First-principles data

GGA-PBEsol run on wurtzite MgS in P6_3mc finished: average volume per atom = 22.5 Å³/atom [measured: MgS (Fm-3m): volume = 17.61 Å³/atom (diffraction)]
rev-vdW-DF2 run on CdMgSSe in P-4m2 finished: conduction-band effective mass = 0.16 mₑ
r²SCAN run on Ga3AlP2As2 in P3m1, +0.8% uniaxial strain along [1-100] finished: ⟨ε_⊥⟩ = -0.170 %
LDA run on ReCrB2 in Amm2 finished: DOS within ~0.2 eV of E_F = 0.610 states/eV per atom, ⟨v_F⟩ = 4.280 10⁵ m/s
MS2 run on Sc2HfPd in P4/mmm, lattice fixed to that of Sc2HfCu finished: DOS within ~0.2 eV of E_F = 1.152 states/eV per atom, ⟨v_F⟩ = 2.676 10⁵ m/s
PBEsol+D3(BJ) run on CsBC in P-6m2 finished: bulk modulus = 119 GPa
HSE06 run on SnGeS4 in I-4 finished: calculated band gap = 3.28 eV
r2SCAN+D3(BJ) run on Pt3TeS2Se3 in Cm, ε_[010] = -3%, uniaxial finished: wavenumber of the lowest-lying optical phonon at the Brillouin zone centre (negative if imaginary) = 66.50 cm-1
HSE06 run on Ca2SnS3 in P-3m1 finished: calculated band gap = 2.28 eV
r2SCAN+SOC run on Ba2Mn2FeCoP4 in C222 finished: average volume per atom = 18.0 Å³/atom
PET-OMAD-S (machine-learned potential) run on ZnMoO4 in P21/c (remark: without LO-TO splitting) finished: top zone-centre optical mode = 988 cm-1 [measured: ZnMoO4 (P2/c): highest zone-centre phonon = 878 cm⁻¹ (powder, FT-Raman)]
r2SCAN+SOC run on ZrTa3Ge2 in I4mm finished: calculated band gap = 0.00 eV